Calculated properties

formula	space group	case	theory	remark	elastic constant C44 [GPa]	Voigt-Reuss-Hill Poisson ratio ν_VRH	polycrystalline longitudinal sound velocity [km/s]	aggregate shear-wave velocity VS [km/s]	Debye temperature from elastic wave velocities [K]	lab value
LaCu	P6₃/mmc, no. 194	-	SevenNet-l3i5 (machine-learned potential)	doubtful: it relaxed to a cell whose proportions differ from the given one's by over 8%	10.90	0.380	3.077	1.352	153.2	-
Y₂TiCu₆	P6/mmm, no. 191	-	PET-OMat-S (machine-learned potential)	-	19.32	0.385	4.086	1.770	233.4	-
CaSn₂Bi₂	R-3m, no. 166	-	PET-OMAD-S (machine-learned potential)	-	29.86	0.274	2.951	1.646	172.7	-
LuCuCoP₂	I-4m2, no. 119	-	PET-OMat-S (machine-learned potential)	-	73.08	0.309	5.143	2.704	374.1	-
LiSr₂CuO₄	P4/mmm, no. 123	same cell size and shape as LiSr₂AgO₄	DFT-PBEsol	-	38.56	0.276	5.300	2.950	409.8	-
CoNiCu₂	P-6m2, no. 187	-	SevenNet-l3i5 (machine-learned potential)	-	44.78	0.356	5.484	2.592	386.0	-
Nb₅Se₄	I4/m, no. 87	same cell size and shape as Hf₅Se₄	SevenNet-l3i5 (machine-learned potential)	-	37.66	0.188	3.256	2.018	236.9	unstrained Nb5Se4 (I4/m): Debye temperature 298 K (polycrystal, calorimetric, low-temperature heat capacity)
Au₂In₂Sn	P-3m1, no. 164	-	PET-OMAD-S (machine-learned potential)	-	10.73	0.456	2.647	0.752	89.49	-
VMoFe	P4/nmm, no. 129	-	MACE-MPA-0 (machine-learned potential)	-	96.18	0.331	6.947	3.493	487.8	-
HgMg₃S₃Te	P3m1, no. 156	-	DFT-PBEsol	-	11.80	0.372	4.165	1.881	214.1	-
ordered Rb₀.₈K₀.₂H	R-3m, no. 166	-	SevenNet-0 (machine-learned potential)	-	7.39	0.299	3.176	1.701	188.2	-
Ca4Cu8PbGeAs6	I-42m	-	PET-OMAD-S (machine-learned potential)	-	25.60	0.336	4.260	2.119	271.2	-
Zn₂SnTe₃	P-3m1, no. 164	-	MACE-MPA-0 (machine-learned potential)	-	20.34	0.325	3.242	1.651	184.5	-
Y₂NiGe₃	P6/mmm, no. 191	-	PET-OMat-S (machine-learned potential)	-	59.10	0.228	5.167	3.066	373.6	-
ZrMo₃	Fm-3m, no. 225	same cell size and shape as TiMo₃	DFT-r2SCAN	-	68.81	0.356	6.347	2.998	402.0	-
Mn₅Si₂Al	I4/mmm, no. 139	-	DFT-PBEsol	-	151.6	0.283	7.123	3.920	583.9	-
Hg2Zn3Se4Te	R3m	-	Stillinger-Weber (force field)	-	21.15	0.325	3.820	1.944	219.1	-
SrB₂PtO₆	R-3, no. 148	-	SevenNet-0 (machine-learned potential)	-	36.81	0.326	5.378	2.735	399.6	-
ordered HgS₀.₅Te₀.₅	I-42d, no. 122	-	DFT-PBEsol	-	22.54	0.367	2.973	1.364	147.7	-
HfWAg	P4/nmm	-	PET-OMAD-S (machine-learned potential)	-	92.25	0.323	4.104	2.101	269.9	-
Co₂Cu₂Ni₃	R3m, no. 160	-	SevenNet-l3i5 (machine-learned potential)	-	58.78	0.341	5.801	2.847	426.9	-
FeRu₅Si₄	P4/mmm, no. 123	-	PET-OMat-S (machine-learned potential)	not the ground state	83.71	0.304	6.528	3.466	493.5	-
LaW₂SiGeC	P4mm, no. 99	same cell size and shape as LaCr₂SiGeC	PET-OMat-S (machine-learned potential)	-	111.8	0.298	6.100	3.272	440.6	-
Pb₅SnS₅Se	P3m1, no. 156	-	MACE-MPA-0 (machine-learned potential)	-	31.59	0.293	3.288	1.778	196.0	-